DFT results

* tetragonal Cu3Au5 (P4/mmm): HSE06 density of states within about 0.4 eV of the Fermi level 0.211 states/eV per atom
* orthorhombic CdCu2GeS2Se2 (Fmm2): PET-OMat-S (machine-learned potential) volume 22.0 Å³ per atom
* trigonal Zn5CdS5Te (P3m1), neutral sulfur vacancy (V_S) (site 5 of 5), 36-atom cell, from the pure elements: HSE06 (remark: doubtful: it includes the strain energy of another functional's geometry) formation energy 3.87 eV
* Sr2Ag2Ge (C2/c): HSE06 (remark: doubtful: it includes the strain energy of another functional's geometry) formation energy -0.35 eV per atom
* monoclinic Ga2SeTe2 (Cm), substitutional cadmium impurity at the gallium site (Cd_Ga) (next to 1 Se and 3 Te), 1 in 12: r2SCAN lattice constant a 13.79 Å, lattice constant b 4.007 Å, lattice constant c 5.999 Å, mean distance from the doped site to its 4 nearest neighbours 2.749 Å, change in volume per atom 0.753 %
* Ta2NbMo2S10 (P1), Sb substituting for S (site 5 of 10), 1 in 20: rev-vdW-DF2 density of states within about 0.4 eV of the Fermi level 0.427 states/eV per atom
* monoclinic Cd3Se2Te (Cc), (010)-oriented surface, 3.8 Å film: HISS theoretical smallest direct gap 2.864 eV
* monoclinic Ga2In5AsSb6 (Cm): HSE06 theoretical widest gap near the Fermi level 0.245 eV, theoretical gap between filled and empty levels 0.245 eV
* Ni2W, (110)-oriented slab, about 11 Å thick ({111} on the underlying cubic axes), with Pd for the outermost Ni: PBEsol+DMFT largest lasting moment of a d shell in the paramagnet 0.038 μB, largest instantaneous moment of a d shell 1.047 μB, mass enhancement of the quasiparticles 1.106
* SrCa2YPt (P2/m), K substituting for Sr, 1 in 6: HSE06 density of states within about 0.4 eV of the Fermi level 0.643 states/eV per atom
* CaPd2Ga3 (P6/mmm), Zn substituting for Ga, 1 in 18: r2SCAN+D3(BJ)-ATM density of states within about 0.4 eV of the Fermi level 0.409 states/eV per atom
* TaGa2Al (I4/mmm), (100) surface, 11.4 Å film: optB88-vdW work function 4.52 eV
* rhombohedral AlIn3Cd2O8 (R-3m), substitutional lead impurity at the indium site (Pb_In), 1 in 6: r2SCAN lattice constant a 6.481 Å, lattice constant c 15.36 Å, mean distance from the doped site to its 6 nearest neighbours 2.272 Å, change in volume per atom 2.087 %
* Ga10Al6PSe13S2 (P3m1), far pair: r2SCAN+D4 (remark: doubtful: the run may have ended in a false, metastable or unconverged electronic or spin state) net spin moment of the cell 0.441 μB, largest spin moment on one atom 0.086 μB
* orthorhombic GaTaO4 (gallium orthotantalate) (Cmmm): HSE06 theoretical widest gap near the Fermi level 3.697 eV, theoretical gap between filled and empty levels 3.697 eV; vs lab value: GaTaO4 (P2/c): band gap 4.61 eV (powder, diffuse reflectance)
* rhombohedral GaInAg2Y4 (R-3m), (11-20)-oriented surface, 12.8 Å film: HSE12 theoretical band gap 0.00 eV